DFT results

Compound, Space group, System, experimental value, Theory, Remark, Result
GaAl2N3, Cm, +1% biaxial strain in the (001) plane, -, PBE, -, a-axis lattice constant 11.69 Å; b lattice parameter 3.189 Å; c-axis lattice parameter 7.433 Å; D_calc 4.112 g/cm³; average nearest-neighbor distance 1.918 Å; shortest bond length from Al to its first coordination sphere 1.903 Å
WMoO6, P4/mmm, at 8 GPa, -, r2SCAN, -, volume change -3.037 %
TiHfO4, F-43m, -, -, PBEsol, -, lowest optical phonon frequency at Γ (imaginary shown as negative) 42.08 1/cm; one-third of the trace of the high-frequency dielectric tensor 2.711
CrNbS₂Se₂, P3m1, -, -, rev-vdW-DF2, -, D_calc 5.380 g/cm³; average nearest-neighbor distance 2.435 Å; a-axis lattice constant 3.262 Å; c-axis lattice parameter 12.29 Å; mean distance between the niobium site and the 6 closest atoms 2.517 Å
Li₃AgCl₃Br, I4mm, -2% uniaxial strain along [110], -, PBE, -, strain energy 1.027 meV atom⁻¹; stress along the uniaxial loading direction (positive for tension) -0.828 GPa
Zr₂AsN₂, I4/mmm, at 2 GPa, -, PBEsol, -, volume per atom 16 A^3/atom
Heusler LiAg₂Sn, Fm3̄m, -, -, LAK, -, calculated electronic band gap 0.0 eV
Ti₃Mo₃Al₄, Amm2, +3.38% shear strain between [001] and [100], -, optB88-vdW, -, calculated electronic band gap 0.0 eV
ordered Sn₀.₇₅Si₀.₂₅O₂, Cmmm, +1% biaxial strain in the (100) plane, -, PBE, -, d_max from O to its first coordination shell 2.068 Å; out-of-plane strain normal to (100) -0.416 %
MgScPtSi, P63mc, -, -, PBEsol, -, average DOS within approximately ±0.2 eV of the Fermi level 0.294 states/eV per atom
ordered Nb₀.₅Ta₀.₅Si, Pmmm, on the lattice of VTaSi2, -, PBE+SOC, -, average DOS within approximately ±0.2 eV of the Fermi level 0.442 states/eV per atom; average Fermi velocity 7.321 10⁵ m/s
Sr₃Mn₂O₈, R3̄m, -, -, r2SCAN, -, volume per atom 14 A^3/atom
Ta₂Nb₂WGe₅, R3̄m, -, -, PW91, doubtful: it includes the strain energy of another functional's geometry, formation enthalpy 0.2 eV per atom
SiO2, P6422, +3% uniaxial strain along [1-100], -, GLLB-SC, doubtful, hole effective mass (harmonic mean over directions) 2.561 m₀
HfSiO4, F-43m, -1.6% biaxial strain in the (001) plane, -, PBE, -, strain energy 2.944 meV atom⁻¹; average in-plane stress (tensile positive) -1.204 GPa
W2MoO9, P4/mmm, at 4 GPa, -, r2SCAN, -, volume change -1.555 %
Ag₂TaNbO₆, Amm2, -, -, SevenNet-0 (machine-learned potential), -, volume per atom 18 A^3/atom
Ti5Nb2N7, C2/m, C2/m order with 33% unlike pairs, -, PBE, -, volume per atom 10 A^3/atom
Ba₂SrSeO₆, Fm3̄m, -, -, r2SCAN, -, effective mass of electrons 0.52 m₀
K₃Ru₂OBr₁₀, I4/mmm, -, -, PBE, -, formation enthalpy -1.0 eV per atom
CdAs₂O₆, P3̄1m, -0.75% biaxial strain in the (0001) plane, -, HSE06@PBE, -, calculated lowest direct bandgap 4.451 eV
TaMoSe4, -, "sheet, +1.5% uniaxial strain in its plane, at right angles to a shortest lattice vector", -, PBE, -, vacuum work function 5.4 eV
ordered Cd₀.₇₅Zn₀.₂₅Se, P4̄3m, -, -, Stillinger-Weber (force field), -, shear modulus (VRH average) 31.63 GPa; Young's modulus (Voigt–Reuss–Hill average) 80.19 GPa; stiffness matrix element C11 91.60 GPa; stiffness matrix element C12 40.42 GPa; stiffness matrix element C44 36.45 GPa; Poisson's ratio from the Hill-averaged bulk and shear moduli 0.268
tetragonal perovskite CsAgF₃, -, -, volume 17.94 Å³/atom (diffraction), PBE, -, volume per atom 19 A^3/atom